First-principles data

revTPSS predicts that BaMgTi$_2$O$_6$ (space group Pmm2) (remark: doubtful: it includes the strain energy of another functional's geometry) has a formation energy from the elements of -2.89 eV per atom.
GGA-PBEsol predicts that 4H-silicon carbide (space group P6$_3$mc) (at 3 GPa) has a minimum optical phonon frequency ω$_{min}$ at the Γ point (imaginary modes negative) of 188.4 cm-1 and a relative permittivity ε$_r$ (electronic contribution, averaged over directions) of 7.148. Measurements on SiC (4-layer polytype, P63mc) at ambient pressure find an electronic permittivity of 6.78 (along c, fit to measured refractive indices).
PBE+D3(BJ) gives SnSiO$_4$ (space group Pmmm) (at 5 GPa) a hole effective mass (harmonic mean over directions) of 1.716 m_0.
GGA-PBEsol predicts that β-molybdenum disilicide (+0.8% uniaxial strain along [1-100]) (remark: without LO-TO splitting) has a highest Γ-point phonon frequency of 416 cm-1. Experimentally, unstrained MoSi2 (I4/mmm) has a highest zone-centre phonon of 440 cm⁻¹ (Raman scattering).
HSE06@PBE predicts that Mg$_4$PbSiO$_8$ (space group F$\bar{4}$3m) (+3% biaxial strain in the (111) plane, other dimensions held) has a computed direct gap E$_g$,dir of 2.995 eV.
r2SCAN meta-GGA gives CsCl-type ScRh a Hill-averaged shear modulus G$_H$ of 58.42 GPa, a Hill-averaged Young's modulus of 155.2 GPa, an elastic tensor component C$_{11}$ of 230.0 GPa, an elastic tensor component C$_{12}$ of 110.7 GPa, an elastic tensor component C$_{44}$ of 57.61 GPa and a Poisson's ratio (Voigt–Reuss–Hill average) of 0.328.
GGA-PBE predicts that CdHgS2 (space group R3m) has a minimum optical phonon frequency ω$_{min}$ at the Γ point (imaginary modes negative) of 32.93 cm-1.
PET-OMAD-S+D3(BJ) (machine-learned potential) gives AsSbSe$_3$ (space group R3m) a cell volume per atom of 22.8 Å3/atom.
GGA-PBE predicts that alpha-rhombohedral boron (+1.2% shear strain between [1-100] and [0001]) has a hole effective mass (harmonic mean over directions) of 0.282 m_0. Measurements on unstrained B (β-rhombohedral, R-3m) find a hole mass of 1.8 m_e.
PET-OMat-S (machine-learned potential) gives Au$_4$NiAgSn$_6$ (space group P3m1) a formation energy from the elements of -0.17 eV per atom.
GGA-PBEsol gives MoTaSi$_2$ (space group R$\bar{3}$m) a density of states N(E) averaged over approximately E$_F$ ± 0.2 eV of 0.901 states/eV per atom and an average v$_F$ of 3.697 10⁵ m/s.
r²SCAN+D4 predicts that α-Bi$_2$SeO$_5$ (space group Aem2) (-3% biaxial strain in the (100) plane) has a computed direct gap E$_g$,dir of 3.250 eV.
GGA-PBE gives PbSnO2S (space group P4/mmm) (at 3 GPa) a cell volume per atom of 17.5 Å3/atom.
PET-OMat-S (machine-learned potential) gives KCuCrN2 (space group P-4m2) a cell volume per atom of 15.4 Å3/atom.
revPBE gives a 2D form of HfSnS$_4$ a valence band maximum below the vacuum level of 6.44 eV.
PBE+D3(BJ) predicts that W$_4$Se$_5$Te$_3$ (space group P3m1) (+0.75% biaxial strain in the (0001) plane) has a cell volume per atom of 21.7 Å3/atom.
GGA-PBEsol predicts that antifluorite lithium telluride (at 4 GPa) has a cell volume per atom of 19.9 Å3/atom. Measurements on Li2Te (Fm-3m) at ambient pressure find a volume of 22.93 Å³/atom (diffraction).
SevenNet-0 (machine-learned potential) gives copper(I) aluminate (space group P3m1) a cell volume per atom of 11.3 Å3/atom. In experiments on CuAlO2 (R-3m), the volume is 10.04 Å³/atom (diffraction).
WC gives rocksalt scandium monoselenide (space group Fm$\bar{3}$m) (+1.6% uniaxial strain along [111]) a density of states N(E) averaged over approximately E$_F$ ± 0.2 eV of 0.641 states/eV per atom, an average v$_F$ of 6.204 10⁵ m/s, an E(ε) − E(0) of 1.234 meV atom⁻¹ and a longitudinal stress in uniaxial tension (+) or compression (−) of 1.006 GPa.
PBE+D3(BJ) gives Ca$_3$NCl$_3$ (space group Pm$\bar{3}$m) (at 0.5 GPa) a cell volume per atom of 21.6 Å3/atom.
GFN1-xTB (tight binding) predicts that YIn$_4$N$_5$ (space group I4/m) has a cell volume per atom of 7.5 Å3/atom.
optB88-vdW gives Li$_2$TaVO$_6$ (space group R3) (+1% uniaxial strain along [0001]) (remark: doubtful) an average electron effective mass of 2.60 m_0.
GGA-PBE gives wurtzite zinc(II) selenide (space group P6$_3$mc) a cell volume per atom of 23.7 Å3/atom. Experiment gives ZnSe (P63mc) a volume of 22.39 Å³/atom (diffraction).
GGA-PBE predicts that Ga$_4$NAs$_3$ (space group Cmmm) (at 12 GPa) has a density of states N(E) averaged over approximately E$_F$ ± 0.2 eV of 0.337 states/eV per atom.